First-principles data

At the PBE level, a neutral O vacancy (next to 1 Ge and 2 Ti) in GeTiO4 (space group Cmmm) (24-atom cell) shows a calculated widest band gap in the vicinity of the Fermi level of 1.170 eV and a calculated energy gap between occupied and unoccupied states of 1.170 eV.

According to optB88-vdW, a neutral Zr interstitial in HfZrO4 (space group Pc) (24-atom cell) has a calculated widest band gap in the vicinity of the Fermi level of 2.531 eV and a calculated energy gap between occupied and unoccupied states of 0.734 eV.

According to LDA, neutral antisite Ga on the As sublattice (site 1 of 5) in monoclinic Ga$_4$AlAs$_5$ (space group Cm, No. 8) (30-atom supercell) has a calculated widest band gap in the vicinity of the Fermi level of 0.525 eV and a calculated energy gap between occupied and unoccupied states of 0.000 eV. In experiments on Al0.2Ga0.8As (alloy, F-43m), the band gap is 1.7 eV (film, host layers of quantum well solar cell).

According to r2SCAN+rVV10, hexagonal W$_3$MoSe$_8$ (space group P$\bar{6}$m2, No. 187) has a calculated widest band gap in the vicinity of the Fermi level of 0.901 eV and a calculated energy gap between occupied and unoccupied states of 0.901 eV.

According to r2SCAN, neutral O at an interstitial site in wurtzite cadmium selenide (36-atom supercell) has a calculated widest band gap in the vicinity of the Fermi level of 1.045 eV and a calculated energy gap between occupied and unoccupied states of 1.045 eV. In the lab, undoped CdSe (hexagonal, P63mc) shows a band gap of 1.74 eV.

According to PW91, trigonal Zn$_6$S$_5$Se (space group P3m1, No. 156) has a calculated widest band gap in the vicinity of the Fermi level of 1.649 eV and a calculated energy gap between occupied and unoccupied states of 1.649 eV.

According to r2SCAN0, a neutral missing Sc atom (site 3 of 3) in orthorhombic Sc$_5$InN$_6$ (space group Cmmm, No. 65) (24-atom supercell) has a calculated widest band gap in the vicinity of the Fermi level of 1.443 eV, a calculated energy gap between occupied and unoccupied states of 0.000 eV and a largest local magnetic moment (spin contribution) of 0.212 μ_B.

According to SCAN, orthorhombic HfZr$_3$O$_8$ (space group Pmm2, No. 25) has a calculated widest band gap in the vicinity of the Fermi level of 4.665 eV and a calculated energy gap between occupied and unoccupied states of 4.665 eV.

According to GFN1-xTB (tight binding), neutral Cu at an interstitial site in hexagonal silicon carbide (space group P6$_3$mc, No. 186) (+3.6% biaxial strain in the (0001) plane, 32-atom supercell) has a calculated widest band gap in the vicinity of the Fermi level of 2.231 eV and a calculated energy gap between occupied and unoccupied states of 0.000 eV. When undoped SiC (4H, P63mc) is measured, the band gap is 3.25 eV (300 K).

At the PBE level, a Se-on-I substitution in orthorhombic Ba$_2$OI$_2$ (space group Ibam, No. 72) (12.5% Se doping) shows a calculated widest band gap in the vicinity of the Fermi level of 2.257 eV and a calculated energy gap between occupied and unoccupied states of 0.573 eV.

According to PBEsol, tetragonal scheelite BiVO4 (space group I41/a) has a calculated widest band gap in the vicinity of the Fermi level of 2.091 eV and a calculated energy gap between occupied and unoccupied states of 2.091 eV.

At the PBE level, a neutral O vacancy (next to 1 Hf and 1 Zr) in Hf3ZrO8 (space group P-42m) (48-atom cell) shows a calculated widest band gap in the vicinity of the Fermi level of 2.587 eV and a calculated energy gap between occupied and unoccupied states of 1.283 eV.

At the LDA level, a neutral missing Cu atom (site 4 of 4) in monoclinic AgCu$_7$O$_4$ (space group C2/m, No. 12) (36-atom supercell) shows a calculated widest band gap in the vicinity of the Fermi level of 0.492 eV and a calculated energy gap between occupied and unoccupied states of 0.000 eV.

According to LDA, tetragonal Al$_2$PSb (space group P$\bar{4}$m2, No. 115) has a calculated widest band gap in the vicinity of the Fermi level of 0.546 eV and a calculated energy gap between occupied and unoccupied states of 0.546 eV.

According to HSE06, neutral antisite P on the Al sublattice in wurtzite aluminum phosphide (48-atom supercell) has a calculated widest band gap in the vicinity of the Fermi level of 1.308 eV and a calculated energy gap between occupied and unoccupied states of 1.082 eV. As measured, undoped AlP (F-43m) has a band gap of 2.45 eV (300 K, indirect absorption edge).

At the HSE06 level, neutral antisite Al on the As sublattice (site 1 of 4) in monoclinic Al$_8$As$_7$Sb (space group C2, No. 5) (32-atom supercell) (remark: doubtful: the moment doesn't fit the electron count, so bands are partly filled on this k-mesh) shows a calculated widest band gap in the vicinity of the Fermi level of 0.320 eV, a calculated energy gap between occupied and unoccupied states of 0.000 eV, a net spin magnetic moment per cell of 1 μ_B and a largest local magnetic moment (spin contribution) of 0.080 μ_B.

According to HSE06@PBE, neutral antisite Ga on the Al sublattice (site 1 of 3) in monoclinic Ga$_2$Al$_3$Sb$_5$ (space group Cm, No. 8) (30-atom supercell) has a calculated widest band gap in the vicinity of the Fermi level of 1.105 eV and a calculated energy gap between occupied and unoccupied states of 1.105 eV.

At the PW91 level, a neutral S-on-Se antisite (next to 3 Sn) in TiSn3S6Se2 (space group Cm) (24-atom cell) shows a calculated widest band gap in the vicinity of the Fermi level of 0.326 eV and a calculated energy gap between occupied and unoccupied states of 0.326 eV.

According to r2SCAN+D3(BJ), a Pb-on-Ga substitution (site 2 of 2) in orthorhombic Ga$_3$AlP$_4$ (space group Amm2, No. 38) (substitution level 1/12) has a calculated widest band gap in the vicinity of the Fermi level of 0.982 eV and a calculated energy gap between occupied and unoccupied states of 0.000 eV.

At the r2SCAN level, neutral H at an interstitial site in monoclinic TaNbO$_5$ (space group Pm, No. 6) (28-atom supercell) shows a calculated widest band gap in the vicinity of the Fermi level of 2.004 eV and a calculated energy gap between occupied and unoccupied states of 2.004 eV.

At the AM05 level, a S-on-N substitution (site 1 of 8) in monoclinic Ge$_5$HfN$_8$ (space group Pm, No. 6) (substitution level 1/16) shows a calculated widest band gap in the vicinity of the Fermi level of 0.913 eV and a calculated energy gap between occupied and unoccupied states of 0.000 eV.

At the HSE06@PBE level, Li2BrCl (space group Imma) shows a calculated widest band gap in the vicinity of the Fermi level of 6.500 eV and a calculated energy gap between occupied and unoccupied states of 6.500 eV.

At the LDA level, Mg6CdZnO8 (space group P2/m) shows a calculated widest band gap in the vicinity of the Fermi level of 2.673 eV and a calculated energy gap between occupied and unoccupied states of 2.673 eV.

According to HSE06, a neutral missing Al atom (6-fold site) in orthorhombic Bi$_2$Al$_4$O$_9$ (space group Pbam, No. 55) (30-atom supercell) has a calculated widest band gap in the vicinity of the Fermi level of 2.100 eV, a calculated energy gap between occupied and unoccupied states of 0.000 eV, a net spin magnetic moment per cell of 3 μ_B and a largest local magnetic moment (spin contribution) of 0.551 μ_B.

At the PBE level, an O-on-N substitution (site 1 of 4) in monoclinic HfSi$_2$N$_4$ (space group Cc, No. 9) (4.17% O doping) shows a calculated widest band gap in the vicinity of the Fermi level of 1.692 eV and a calculated energy gap between occupied and unoccupied states of 0.000 eV.

According to r2SCAN, Ga2AlAs3 (space group Imm2) has a calculated widest band gap in the vicinity of the Fermi level of 1.436 eV and a calculated energy gap between occupied and unoccupied states of 1.436 eV.

According to RPBE, a Ca-on-K substitution in trigonal potassium hexafluorotitanate (space group P$\bar{3}$m1, No. 164) (substitution level 1/6) has a calculated widest band gap in the vicinity of the Fermi level of 4.711 eV and a calculated energy gap between occupied and unoccupied states of 0.000 eV.

At the HSE06@PBE level, monoclinic Si$_2$GeO$_6$ (space group C2, No. 5) shows a calculated widest band gap in the vicinity of the Fermi level of 6.493 eV and a calculated energy gap between occupied and unoccupied states of 6.493 eV.

At the r2SCAN level, KLiMnO2 (space group C2/m) shows a calculated widest band gap in the vicinity of the Fermi level of 1.044 eV and a calculated energy gap between occupied and unoccupied states of 1.044 eV.

At the LDA level, rhombohedral YSc$_2$In$_2$N$_5$ (space group R$\bar{3}$m, No. 166) shows a calculated widest band gap in the vicinity of the Fermi level of 0.611 eV and a calculated energy gap between occupied and unoccupied states of 0.611 eV.

At the r2SCAN level, a Ti-on-Zr substitution in t-zirconia (substitution level 1/8) (remark: doubtful: the cells may differ in a second way, such as a distortion that only some of them made, so their differences needn't come from the stated change) shows a calculated widest band gap in the vicinity of the Fermi level of 3.992 eV and a calculated energy gap between occupied and unoccupied states of 3.992 eV. When undoped ZrO2 (tetragonal, P42/nmc) is measured, the band gap is 5.8 eV.

According to PBEsol, neutral antisite Si on the Ge sublattice in tetragonal GeSiO$_4$ (space group P$\bar{4}$2$_1$m, No. 113) (24-atom supercell) has a calculated widest band gap in the vicinity of the Fermi level of 3.093 eV and a calculated energy gap between occupied and unoccupied states of 3.093 eV.